Simulation summary

hexagonal SrPt5 (P6/mmm), ε_biax = -1.2% in the (10-10) plane; r2SCAN (remark: without LO-TO splitting); highest-frequency Γ mode without LO–TO splitting: 214 1/cm
tetragonal Nb8Ag (I4/mmm); r2SCAN (remark: without LO-TO splitting); highest-frequency Γ mode without LO–TO splitting: 226 1/cm
Hf5NbPd2 (I4/mmm); r2SCAN; electronic density of states near the Fermi level (within about 0.4 eV): 0.829 states/eV per atom; maximum zone-centre phonon frequency ω_max of the modelled cell: 196.2 1/cm
tetragonal Cu2HgSnS4 (I-42m), uniaxial strain ε = -2% along [110]; PBEsol; energy difference ΔE with respect to the unstrained lattice: 1.926 meV atom⁻¹; axial stress under uniaxial loading (tensile positive): -1.468 GPa
tetragonal LaHfGe (P4/nmm); r2SCAN; average volume per atom: 25 Å^3/atom
orthorhombic Rh3PtAl4 (Pmmm), under 3 GPa; MACE-MPA-0 (machine-learned potential) (remark: without LO-TO splitting); highest-frequency Γ mode without LO–TO splitting: 323 1/cm
rhombohedral KAsTe2 (R3m); LAK (remark: doubtful: it includes the strain energy of another functional's geometry); formation energy: -0.4 eV per atom
tetragonal ordered In0.5Al0.5P0.75As0.25 (P-4m2); GFN1-xTB (tight binding); lowest ω_opt(Γ) (< 0 if imaginary): 31.10 1/cm
cubic Mg6ZrO8 (Fm-3m); PBEsol+U+D3(BJ)-ATM; lowest ω_opt(Γ) (< 0 if imaginary): 165.8 1/cm; average electronic part of the relative permittivity: 3.447; mean long-wavelength refractive index: 1.857; birefringence Δn (n_e − n_o): 0.000
orthorhombic ordered KTlSe0.5S1.5 (Fmm2); r2SCAN; average distance from S to its 2 nearest neighbors: 2.579 Å
monoclinic Ag2HgGeSSe3 (Cm), ε_biax = +1% in the (001) plane, all other strains zero; r2SCAN; energy difference ΔE with respect to the unstrained lattice: 1.613 meV atom⁻¹; average of the two in-plane principal stresses (tension taken as positive): 0.991 GPa
hexagonal ordered TiZnIn0.5Ga0.5 (P-6m2); optB88-vdW; electronic density of states near the Fermi level (within about 0.2 eV): 0.364 states/eV per atom
orthorhombic TaTi3C2Si2 (Pmm2); SevenNet-l3i5 (machine-learned potential); formation energy: -0.4 eV per atom
monoclinic Na2LaBiTeS3 (Pm); optB88-vdW; average volume per atom: 27 Å^3/atom
La2Ag2SiAl (P3m1); r2SCAN; electronic density of states near the Fermi level (within about 0.2 eV): 0.664 states/eV per atom; directionally averaged bare plasma frequency: 2.895 eV; ω_p (basal plane): 3.328 eV; unscreened plasma frequency along c: 1.732 eV; orientation-averaged ρλ product: 27.75 10⁻¹⁶ Ω m²; ρ_0λ within the basal plane: 21.14 10⁻¹⁶ Ω m²
tetragonal PtS (P42/mmc), ε_biax = -3% in the (100) plane; MS-PBEl; average volume per atom: 18 Å^3/atom [experiment: unstrained PtS (P42/mmc): volume 18.36 Å³/atom (diffraction)]